Task: estimate the DFT-r2SCAN result for HgTaF7 [Cmcm].
Answer: volume 18.0 Å³ per atom

Task: estimate the DFT-r2SCAN result for the rhombohedral Al3IrO6 (10-17) surface [R3] (remark: may be polar).
Answer: surface energy 2.16 J/m²

Task: estimate the DFT-HSE06 result for vacancy-ordered double perovskite Cs2PtBr6 [Fm-3m].
Answer: theoretical least direct gap 2.28 eV
Experiment gives it an optical gap of 1.88 eV (powder).

Task: estimate the DFT-r2SCAN result for cubic TiIrSn [F-43m].
Answer: largest atomic moment 0.60 μB, magnetisation 0.19 T, size of the spin polarisation at Fermi level 71 % and lead of parallel spins over the best other order 30 meV per magnetic atom

Q: What does DFT-r2SCAN give for trigonal Hf5Cd2Sn3B6 [P3m1]?
A: The volume is 15.8 Å³ per atom.

Q: What does VASP (PBE) give for the Pd film deposited at 7 ML/s on the Rh(100) substrate held at 570 K?
A: The terrace barrier is 0.694 eV, the log10 of the islands per cm² is 12.22, the seed left bare at 1 ML is 5.76 % and the atoms swapped into the seed is 0.0 %.

Task: estimate the r2SCAN+rVV10 result for rhombohedral In3Te4 [R-3m].
Answer: volume 31.0 Å³ per atom

Task: estimate the DFT code (PBEsol) result for Si: the Si(001) surface with 2 P and 2 H added, structure e972ed.
Answer: energy from the start 0.26 eV

Task: estimate the B3LYP-D3(BJ) saddle energies with OrbMol vibrations in transition-state theory and a hole-coating simulation result for (CH3)2BSCH3 (T = 450 °C).
Answer: log10 of the exposure that coats the hole, in Pa·s 5.58 and log10 of the slower surface's coated share -0.13

Task: estimate the DFT-r2SCAN result for a neutral Se vacancy in NaCu3TiSe4 [P-43m].
Answer: change of the net moment by a vacancy 0.00 μB

Q: What does DFT-r2SCAN give for rhombohedral Y3AsS3 [R3c]?
A: The formation energy is -2.16 eV per atom.

Task: estimate the DFT-HSE06 result for tetragonal Ga2SbP [I-42d].
Answer: theoretical least direct gap 1.71 eV

Task: estimate the DFT code (PBEsol) result for HfO2: polar orthorhombic HfO2 with 1 N, 1 Y and 1 H added, and 1 Hf and 1 O removed, in charge state −1, structure d9deef.
Answer: energy from the start -0.98 eV

Task: estimate the DFT-r2SCAN result for Ru2ZrSb [I4/mmm] (remark: the magnetic order is undecided).
Answer: largest atomic moment 0.53 μB, magnetisation 0.17 T, size of the spin polarisation at Fermi level 100 % and lead of parallel spins over the best other order 3 meV per magnetic atom

Task: estimate the r2SCAN+rVV10 result for NaSrAs [P-62m].
Answer: density 3.85 g/cm³, energy above competing phases -78 meV/atom and cohesive energy 3.12 eV/atom

Q: What does RPBE give for the tetragonal ReRh2Pt (001) surface [P4/mmm]?
A: The adsorption energy of N by RPBE is 0.16 eV, the adsorption energy of O by RPBE is 0.77 eV and the adsorption energy of N less that of O by RPBE is -0.61 eV.